Computed values

We ran PBEsol on hcp Co (P63/mmc) and found that its elastic constant C12 is 189.6 GPa, its elastic constant C13 is 130.1 GPa, its elastic constant C33 is 468.7 GPa, its elastic constant C44 is 112.0 GPa and its largest spin moment on one atom is 1.639 μB. As measured, it has a C12 of 165 GPa (single crystal, 298 K), a C13 of 103 GPa (single crystal, 298 K), a C33 of 358.1 GPa (hcp), a C44 of 78.3 GPa (hcp, single crystal) and an ordered moment of 1.72 μB (for Co, 0 K, neutron diffraction).
When L10 AlMn is calculated with PBE, the elastic constant C12 is 45.89 GPa, the elastic constant C13 is 101.6 GPa, the elastic constant C33 is 144.6 GPa, the elastic constant C44 is 122.0 GPa, the largest spin moment on one atom is 2.361 μB and the Poisson's ratio (Hill average) is 0.239. When AlMn (τ, P4/mmm) is measured, the ordered moment is 1.94 μB (for Mn).
We ran PBE on Ni and found that its elastic constant C12 is 159.2 GPa, its elastic constant C44 is 132.6 GPa, its largest spin moment on one atom is 0.714 μB, its Poisson's ratio (Hill average) is 0.290, its longitudinal speed of sound in a polycrystal is 6.074 km/s and its transverse speed of sound in a polycrystal is 3.301 km/s. Experimentally, it has a C12 of 154.9 GPa (single crystal, 300 K), a C44 of 118.5 GPa (single crystal, 298 K, demagnetised), an ordered moment of 0.6 μB (for Ni, reduced to saturation at 0 K), a Poisson's ratio of 0.309 (polycrystal, drawn rod, static lateral contraction), a longitudinal speed of sound of 5.63 km/s (293 K, isotropic solid) and a transverse speed of sound of 3 km/s (isotropic).
We ran r²SCAN on bcc Fe (Im-3m) and found that its elastic constant C12 is 157.4 GPa, its elastic constant C44 is 99.49 GPa, its largest spin moment on one atom is 2.716 μB, its Poisson's ratio (Hill average) is 0.337, its longitudinal speed of sound in a polycrystal is 5.854 km/s and its transverse speed of sound in a polycrystal is 2.904 km/s. When it is measured, the C12 is 141 GPa (α, bcc, single crystal, 298 K), the C44 is 117 GPa (bcc), the ordered moment is 2.18 μB (for Fe, net of 3d and 4s parts, neutron diffraction), the Poisson's ratio is 0.279 (polycrystal), the longitudinal speed of sound is 5.9 km/s (isotropic material) and the transverse speed of sound is 3224 m/s (293 K, soft iron).
When AgNi (#166) is calculated with LDA, the elastic constant C12 is 146.1 GPa, the elastic constant C13 is 116.4 GPa, the elastic constant C33 is 305.9 GPa, the elastic constant C44 is 57.11 GPa, the largest spin moment on one atom is 0.144 μB and the Poisson's ratio (Hill average) is 0.339.
We ran PBEsol on MnZn3 (#221) (on the lattice of Ni3Mn) and found that its elastic constant C12 is 228.7 GPa, its elastic constant C44 is 165.7 GPa, its largest spin moment on one atom is 1.484 μB, its Poisson's ratio (Hill average) is 0.310, its longitudinal speed of sound in a polycrystal is 6.748 km/s and its transverse speed of sound in a polycrystal is 3.538 km/s. In the lab, unstrained MnZn3 (α) shows an ordered moment of 2.5 μB (for Mn, neutron diffraction).
When L10 CoPt (P4/mmm) is calculated with PBEsol, the elastic constant C12 is 113.1 GPa, the elastic constant C13 is 183.8 GPa, the elastic constant C33 is 349.1 GPa, the elastic constant C44 is 150.6 GPa, the largest spin moment on one atom is 1.827 μB and the Poisson's ratio (Hill average) is 0.287. Experiment gives it an ordered moment of 1.7 μB (for Co, on a powder).